Calculated properties

Calculations on MnO5Se [C2/c, monoclinic] with r2SCAN meta-GGA yield a calculated gap between filled and empty bands at the mesh's k-points, which can be wider than the band gap (0 if under 0.1 eV) of 0.00 eV. Calculations on KLaO2 [P63/mmc, hexagonal] with SevenNet-0 (machine-learned potential) (remark: without LO-TO splitting) yield a highest zone-center phonon frequency of 461 cm⁻¹. Calculations on CCsNS [Pnma, orthorhombic] (ε_biax = +1% in the (001) plane, all other strains zero) with r2SCAN meta-GGA yield a mean electron effective mass of 0.87 electron masses. With DFT (PBEsol), we obtain for AsBiGa3P [Imm2, orthorhombic] a formation energy of -0.15 eV per atom. With revPBE, we obtain for a free-standing 2D crystal of PbSe (in-plane uniaxial ε = +0.5%, ⊥ shortest lattice translation) a mean electron effective mass of 0.12 electron masses. Calculations on a free-standing 2D crystal of Se4SnTa with PET-MAD-S 1.6 (machine-learned potential) yield a formation energy of -0.64 eV per atom. With PBE+D3(BJ), we obtain for PtS4Sn [P-3m1, trigonal] (ε_biax = +2.25% in the (0001) plane, all other strains zero) a hole mass (harmonic mean over directions) of 1.431 m_e, an energy relative to the unstrained cell of 12.24 meV/atom and a mean in-plane stress, positive in tension of 4.359 GPa. Calculations on SbNbTe4 [Cmmm] with MACE-MPA-0 (machine-learned potential) (remark: doubtful: it relaxed to a cell whose proportions differ from the given one's by over 8%) yield a formation energy of -0.04 eV per atom. With GFN1-xTB (tight binding), we obtain for GaP [Pa-3, cubic] a volume of 21.0 Å³ per atom. In the lab, GaP (F-43m) shows a volume of 20.24 Å³/atom (diffraction). With PET-OMat-S (machine-learned potential), we obtain for cubic BP a volume of 11.7 Å³ per atom. Experiment gives it a volume of 11.77 Å³/atom (diffraction). Calculations on HfZr3O8 [Cmmm] (at 4 GPa) with DFT (PBEsol) yield a volume of 10.6 Å³ per atom. Calculations on Al2Ga2N3P [Pm, monoclinic] with PET-OMat-S (machine-learned potential) yield a formation energy of -0.64 eV per atom. With DFT (PBEsol), we obtain for Al [Fm-3m] a density of states within about 0.2 eV of the Fermi level of 0.412 states/eV per atom. With DFT (PBE), we obtain for sulvanite-type Cu3S4Ta [P-43m, cubic] a density of 4.840 g/cm³, a mean distance to the nearest neighbour of 2.341 Å, a lattice constant a of 5.556 Å and a mean distance from the S site to its 4 nearest neighbours of 2.363 Å. When Cu3S4Ta (P-43m) is measured, a = 5.514 Å (powder). With DFT (PBE), we obtain for VB2 [P63/mmc] a formation energy of -0.63 eV per atom. Experimentally, VB2 (P6/mmm) has a formation enthalpy of -203.8 kJ/mol (298.15 K). Calculations on LaNaO6Zr2 [Imm2, orthorhombic] with DFT (PBE) yield an energy relative to the I-42m structure of -16.50 meV/atom. Calculations on Ag2FCl [P4/mmm] with DFT (PBEsol) yield a lattice constant a of 3.722 Å, a lattice constant c of 5.014 Å, a density of 6.459 g/cm³ and a mean distance to the nearest neighbour of 2.507 Å. Calculations on ZB AsGa with LAK yield a bulk modulus of 67 GPa. Experiment gives AsGa (F-43m) a bulk modulus of 75 GPa (cubic). Calculations on Pb2SnTiO6 [P4mm] (started as P4mm) with MACE-MPA-0 (machine-learned potential) yield a formation energy of -2.00 eV per atom. Calculations on Cd2TeSe [Cm] (-3% uniaxial strain along [010]) with vdW-DF-cx yield a hole mass (harmonic mean over directions) of 0.159 m_e, an energy relative to the unstrained cell of 2.967 meV/atom and a uniaxial stress, positive in tension of -0.984 GPa. Calculations on BaO6PbSn2 [Amm2, orthorhombic] with DFT (PBE) yield a volume of 14.5 Å³ per atom. With DFT (PBE), we obtain for C15 TaCo2 [Fd-3m] a density of 13.01 g/cm³, a mean distance to the nearest neighbour of 2.517 Å, a lattice constant a of 6.733 Å and a mean distance from the Ta site to its 16 nearest neighbours of 2.822 Å. Experimentally, TaCo2 (Fd-3m) has a = 6.729 Å (β, f.c.c.). Experimentally, TaCo2 (α, MgZn2 type, P63/mmc) has a density of 12.73 g/cm³ (X-ray density, X-ray diffraction). With DFT (PBEsol), we obtain for CoSeTeY [P3m1, trigonal] a formation energy of -0.76 eV per atom. With PBE+D3(BJ), we obtain for HfSSe [P21/m, monoclinic] (uniaxial ε_[001] = +1.6%, ε_⊥ = 0) a lowest optical phonon at the zone centre (negative if imaginary) of 56.39 cm⁻¹. Calculations on Al6GaInN8 [Pm, monoclinic] (ε_[010] = +2.4%, uniaxial) with PET-MAD-S 1.6 (machine-learned potential) yield a volume of 11.3 Å³ per atom. With DFT (PBEsol), we obtain for Br2CaH12O6 [P321, trigonal] (ε_[0001] = +1%, uniaxial) an energy relative to the unstrained cell of -0.027 meV/atom and a uniaxial stress, positive in tension of 0.285 GPa. Calculations on Se5S [C2] with PBE+D3(BJ) yield a formation energy of 0.00 eV per atom. Calculations on CoTa [P-6m2, hexagonal] with r2SCAN+rVV10 yield a volume of 14.5 Å³ per atom. With DFT (PBEsol), we obtain for MgO6Zn5 [R3, rhombohedral] ((10-10) biaxial strain, ε = -1.5%) a lattice constant c of 15.39 Å, a density of 5.286 g/cm³, a mean distance to the nearest neighbour of 1.963 Å, a shortest distance from Mg to its first shell of neighbours of 1.958 Å, a longest distance from Mg to its first shell of neighbours of 1.965 Å and a strain normal to the (10-10) plane of 1.769 %. With DFT (PBEsol), we obtain for NbO4Sb [Cmmm, orthorhombic] a mean electron effective mass of 0.23 electron masses. With DFT (PBE), we obtain for ordered In0.5Ga0.5Sb [P3m1, trigonal] (under 2 GPa pressure) (remark: without LO-TO splitting) a highest zone-center phonon frequency of 206 cm⁻¹. With r2SCAN meta-GGA, we obtain for Mo3N4Nb [P-6m2, hexagonal] ((10-10) biaxial strain, ε = +1%) a volume of 10.4 Å³ per atom.